DFT results

At the r²SCAN+rVV10 level, a BaSr<sub>2</sub>Y<sub>2</sub>Cu<sub>2</sub>PtO<sub>10</sub>(11-1) slab in No. 8 shows a depth of the conduction band minimum below the vacuum level in semilocal DFT of 2.85 eV and an IE (semilocal DFT) of 4.28 eV.
According to r2SCAN meta-GGA, titanium niobium nitride (TiNbN<sub>2</sub>) in No. 123 has an incompressibility of 312 GPa.
At the r2SCAN meta-GGA level, Co in an interstitial position in intermetallic TaW in No. 227 (remark: sensitive to the k-mesh, with the framework broken) shows a Co binding energy (one added atom) of -4.99 eV.
According to r2SCAN meta-GGA, Li<sub>2</sub>Ga<sub>3</sub>SbO<sub>8</sub> in No. 212 has a formation enthalpy of -2.04 eV atom⁻¹.
At the r²SCAN+rVV10 level, KSc3Se4 in P63/mmc shows an incompressibility of 62 GPa.
According to r2SCAN meta-GGA, the neutral N vacancy in hafnium molybdenum nitride (HfMoN<sub>2</sub>) in No. 62 has a total magnetic moment difference (cell with one vacancy minus perfect cell) of 0.00 Bohr magnetons.
At the r2SCAN meta-GGA level, an intermetallic HfTaRe(101) slab in No. 74 shows a surface energy γ of 3.17 J/m^2.
At the r²SCAN+rVV10 level, a L21 Co<sub>2</sub>FeGe(331) slab shows a surface energy γ of 2.55 J/m^2.
At the r2SCAN meta-GGA level, manganese palladium selenide (MnPd<sub>15</sub>Se<sub>32</sub>) in No. 2 shows a volume per atom of 21.0 Å3/atom.
At the r2SCAN meta-GGA level, an intermetallic ScHfRh<sub>2</sub>(110) slab in No. 225 shows a work function Φ of 4.11 eV.
At the r2SCAN meta-GGA level, the (10-10) surface of Cu18Sc17AlO36 in P-3m1 shows a surface energy γ of 0.91 J/m^2.
According to HSE06 hybrid DFT, potassium zinc tin phosphide (K<sub>2</sub>Zn<sub>3</sub>SnP<sub>4</sub>) in No. 8 has a calculated electronic band gap of 0.91 eV.
At the DFT-LDA level, hafnium titanium nitride (HfTi<sub>4</sub>N<sub>6</sub>) in No. 63 shows a volume per atom of 9.6 Å3/atom.
At the r²SCANh level, barium gold sulfide (BaAu<sub>2</sub>S<sub>2</sub>) in No. 141 shows a calculated electronic band gap of 2.50 eV. In experiments on it, the band gap is 2.49 eV.
At the DD-RSH-CAM with spin-orbit coupling level, gallium aluminum selenide (Ga<sub>3</sub>AlSe<sub>4</sub>) in No. 186 shows a calculated electronic band gap of 2.14 eV.
At the r²SCAN+rVV10 level, Bi<sub>24</sub>TiSb<sub>7</sub>Te<sub>48</sub> in No. 8 shows an incompressibility of 25 GPa.
According to r2SCAN meta-GGA, the (100) facet of calcium magnesium cadmium telluride (CaMg<sub>7</sub>Cd<sub>24</sub>Te<sub>32</sub>) in No. 42 has a surface energy γ of 0.30 J/m^2.
At the r2SCAN meta-GGA level, Sc5Cu2 in I4/mmm shows a maximum local moment m<sub>max</sub> of 0.63 Bohr magnetons, a net magnetization of 0.09 T, an absolute spin polarisation at the Fermi level of 22 % and an energy change from FM to the most stable non-FM ordering of 8 meV per magnetic atom.
According to r2SCAN meta-GGA, hafnium zirconium oxide (Hf<sub>3</sub>Zr<sub>6</sub>O) in No. 36 has a crystal density of 8.66 g/cm³, an energy relative to competing phases of 27 meV/atom, an atomisation energy per atom of 6.20 eV atom⁻¹ and a N(E<sub>F</sub>) of 0.54 per eV per atom.
According to r²SCAN+rVV10, thallium copper selenide (Tl<sub>5</sub>Cu<sub>14</sub>Se<sub>10</sub>) in No. 12 has a net magnetization of 0.00 μB per atom.
At the r2SCAN meta-GGA level, Ti6PtSb in Pm-3 shows a G-modulus of 73 GPa and a tensile modulus of 187 GPa.
At the r2SCAN meta-GGA level, ZrCuAu in I4mm shows a formation enthalpy of -0.38 eV atom⁻¹.
At the r2SCAN meta-GGA level, NaBa<sub>3</sub>SbO<sub>6</sub> in No. 167 shows a crystal density of 5.94 g/cm³, an energy relative to competing phases of -104 meV/atom and an atomisation energy per atom of 4.96 eV atom⁻¹.
At the r2SCAN meta-GGA level, SrGa2Br6 in R3 shows a net magnetization of 0.00 μB per atom.
According to optB86b-vdW, 1T-molybdenum disulfide has a net magnetization of 0.00 μB per atom.
According to HSE06+D3, BaCu2SnSe4 in Ama2 has a calculated electronic band gap of 1.75 eV. As measured, it has a band gap of 1.72 eV (powder).
According to r2SCAN meta-GGA, an intermetallic BaPd<sub>3</sub>Sn<sub>2</sub>(10-10) slab in No. 183 (remark: perhaps lowered by a distortion) has a surface energy γ of 0.86 J/m^2.
At the r²SCAN+rVV10 level, magnesium zinc telluride (MgZn<sub>4</sub>Te<sub>5</sub>) in No. 82 shows a surface energy weighted by Wulff facet area fractions of 0.44 J/m^2, an area fraction of the dominant facet family in the Wulff shape of 65 %, a flatness of the Wulff polyhedron of 1, a particle elongation (Gibbs–Wulff construction) of 1.01, an equilibrium morphology sphericity of 0.91 and an E<sub>f</sub> of a 5 nm nanoparticle of -0.516 eV atom⁻¹.
At the r²SCAN+rVV10 level, calcium gallate in No. 227 shows a volume per atom of 11.6 Å3/atom. As measured, CaGa2O4 (P21/c) has a volume of 13.29 Å³/atom (diffraction).
According to r2SCAN meta-GGA, the (015) facet of barium neodymium cobalt oxide (BaNd<sub>2</sub>CoO<sub>5</sub>) in No. 71 has a surface energy γ of 0.93 J/m^2.
At the the study of a defect (r²SCAN+rVV10, against HSE06's band edges) level, a Zn-for-In substitution in CdIn<sub>2</sub>SiAs<sub>4</sub> in No. 121 shows a defect formation enthalpy at mid-gap E<sub>F</sub> under the growth conditions most favourable to the defect of 0.29 eV.
At the r2SCAN meta-GGA level, the (201) facet of scandium silver germanide (Sc<sub>2</sub>AgGe<sub>2</sub>) in No. 127 shows a work function Φ of 4.08 eV.